Bi3O4Br (Pnna): theory against experiment

### Volume
| source | value | notes |
|---|---|---|
| r2SCAN | 19.85 Å³/atom | calculated |
| measured | 19.23 Å³/atom | diffraction |